DFT results

r2SCAN+rVV10 gives Sc4GeTe3 (space group R3m) a magnetic moment of 0.00 μB/atom. r2SCAN+rVV10 predicts that PbC4O4 (lead squarate) (space group #140) has a bulk modulus of 69 GPa. DFT (r2SCAN) gives forsterite (magnesium orthosilicate) a shear modulus of 84 GPa and a Young's modulus of 208 GPa. In the lab, Mg2SiO4 (Pnma) shows a shear modulus of 81.1 GPa (295 K, Voigt-Reuss-Hill average of measured elastic constants) and a Young's modulus of 201 GPa (orthorhombic, polycrystal, 293 K, isotropic average from single-crystal data). hybrid DFT (HSE06) gives ZnCN2 (zinc cyanamide) (space group #122) a lattice thermal conductivity in its best direction at 300 K by the Boltzmann equation in HSE06 of 8.44 W/(m K). hybrid DFT (HSE06) predicts that L-LiTa3O8 (temperature: 300) has a lattice thermal conductivity in its best direction at 300 K by the Boltzmann equation in HSE06 of 3.38 W/(m K), a mean lattice thermal conductivity with one isotope of each element at 300 K by the Boltzmann equation in HSE06 of 2.90 W/(m K), a share of the heat-carrying phonons' scattering that is by four-phonon collisions at 300 K by the Boltzmann equation in HSE06 of 5.9 %, a free path beyond which half of the heat is carried at 300 K by the Boltzmann equation in HSE06 of 25.5 nm, a lattice thermal conductivity along a at 300 K by the Boltzmann equation in HSE06 of 2.77 W/(m K) and a lattice thermal conductivity along b at 300 K by the Boltzmann equation in HSE06 of 3.38 W/(m K). Boltzmann equation in r2SCAN gives Y3CoO6 (yttrium cobalt oxide) (space group #36) (remark: without scattering by spins) a ratio of the lattice thermal conductivity in r2SCAN at 300 K in the best direction to that in the worst of 1.67, a lattice thermal conductivity in r2SCAN at 300 K in the worst direction of 2.91 W/(m K) and a mean lattice thermal conductivity at 300 K by the Boltzmann equation in r2SCAN of 3.72 W/(m K). r2SCAN+rVV10 gives Sc4Te4Se (space group I4/m) a volume of 26.2 Å³/atom. HSE06 with spin-orbit coupling predicts that brookite (titanium dioxide) has an inversion energy by HSE06 (negative if inverted) of 4.05 eV, a band gap by HSE06 with spin-orbit coupling of 3.87 eV and a topological band gap by HSE06 of 0.00 eV.